First-principles data

D8m pentavanadium trisilicide was studied in HSE06+D3, where its site-resolved spin magnetic moment of V equals 0.00 μ_B.
monoclinic MoO2 (space group P21/c) was studied in PBE, where its mean atomic volume equals 11.2 Å3/atom. Measurements on it find a volume of 10.83 Å³/atom (diffraction).
Within r2SCAN0, Pb3(B3O7)(NO3) (space group Pnma) is found to have a computed energy gap of 5.57 eV.
Within optB88-vdW, cubic Bi$_{4}$Ce$_{3}$Pd$_{3}$ (space group I$\bar{4}$3d, No. 220) is found to have a total magnetic moment per atom of 0.00 Bohr magnetons per atom.
Within LAK, spinel CdCr2O4 (space group Fd-3m) is found to have a lattice constant a of 8.704 Å. In the lab, CdCr2O4 (Fd-3m) shows a = 8.61 Å (cF56).
Within BLYP, orthorhombic strontium plumbate (space group Pnma, No. 62) is found to have a formation energy from the elements of -1.77 eV per atom. As measured, it has a formation enthalpy of -949.4 kJ/mol (powder, 298.15 K, isoperibol solution calorimetry in 6M HCl).
wolframite-type magnesium tungstate was studied in B3LYP, where its lattice constant a equals 4.714 Å, its b-axis lattice constant equals 5.739 Å, its c equals 4.959 Å and its angle β between lattice vectors a and c equals 90.63 degrees. Measurements on it find a = 4.686, b = 5.674, c = 4.927 Å (powder XRD, on the paper's own axes).
Within r2SCANh, Pb7Bi4Se13 (space group C2/m) (on the r2SCAN+rVV10 structure) is found to have a computed smallest direct gap of 1.15 eV. In the lab, it shows an optical gap of 0.23 eV (at an unstated temperature, by diffuse reflectance).
natrotantite (Na$_{2}$O$_{11}$Ta$_{4}$) (on the r2SCAN structure) was studied in B3LYP, where its computed energy gap equals 5.36 eV. When it is measured, the band gap is 4.1 eV (powder, UV-vis diffuse reflectance).
Within B3LYP, triclinic K$_{2}$Mn(SO$_{4}$)$_{2}$·2H$_{2}$O (space group P$\bar{1}$, No. 2) is found to have a computed smallest direct gap of 6.06 eV.
Within vdW-DF2, orthorhombic Cd$_{4}$I$_{3}$P$_{2}$ (space group Pbca, No. 61) is found to have a lattice constant a of 13.238 Å, a b-axis lattice constant of 13.460 Å and a c of 13.293 Å. Measurements on it find a = 12.654, b = 12.89, c = 12.725 Å (diffraction, on the paper's own axes).
Within HSE06, orthorhombic FO$_{5}$PbSeV (space group Pbca, No. 61) (on the r2SCAN structure) is found to have a computed smallest direct gap of 4.05 eV.
montebrasite (AlHLiO$_{5}$P) was studied in r2SCAN0, where its mean atomic volume equals 8.8 Å3/atom. As measured, it has a volume of 8.90 Å³/atom (diffraction).
CsYCdSe3 (space group Cmcm) was studied in r2SCANh, where its mean atomic volume equals 32.0 Å3/atom. In experiments on it, the volume is 30.91 Å³/atom (153 K, diffraction).
Within HSEsol, full-Heusler MnRu$_{2}$Si is found to have a mean atomic volume of 12.5 Å3/atom.
sperrylite (platinum diarsenide) (on the r2SCAN structure) was studied in CAM-B3LYP, where its computed smallest direct gap equals 3.52 eV.
ScF3 (space group Pm-3m) was studied in HSE06+D3, where its lattice constant a equals 4.018 Å. When it is measured, a = 4.011 Å (ReO3 type, 298 K).
AuBe5-type Ni$_{5}$Zr was studied in LDA, where its total magnetic moment per atom equals 0.00 Bohr magnetons per atom.
Within optB86b-vdW, tetragonal In$_{3}$Ru (space group P4$_{2}$/mnm, No. 136) is found to have a mean atomic volume of 22.5 Å3/atom.
Within B3LYP, monoclinic B$_{3}$Cd$_{4}$LuO$_{10}$ (space group Cm, No. 8) (on the r2SCAN structure) is found to have a computed smallest direct gap of 4.21 eV.
C15 Fe$_{2}$Lu was studied in BLYP, where its formation energy from the elements equals -0.19 eV per atom.
NaI (space group Fm-3m) was studied in r2SCAN0, where its frequency of the highest optical mode at Γ with LO–TO splitting equals 174 cm-1 and its zone-centre longitudinal optic mode frequency equals 174 cm-1. Experiment gives it a zone-centre LO phonon of 170 cm⁻¹ (at 77 or 295 K).
cubic Ni$_{2}$OTi$_{4}$ (space group Fd$\bar{3}$m, No. 227) was studied in r2SCAN0, where its total magnetic moment per atom equals 0.51 Bohr magnetons per atom.
Within vdW-DF3-opt2, Nb3Au (space group Pm-3n) is found to have a lattice constant a of 5.202 Å. When it is measured, a = 5.205 Å (A15).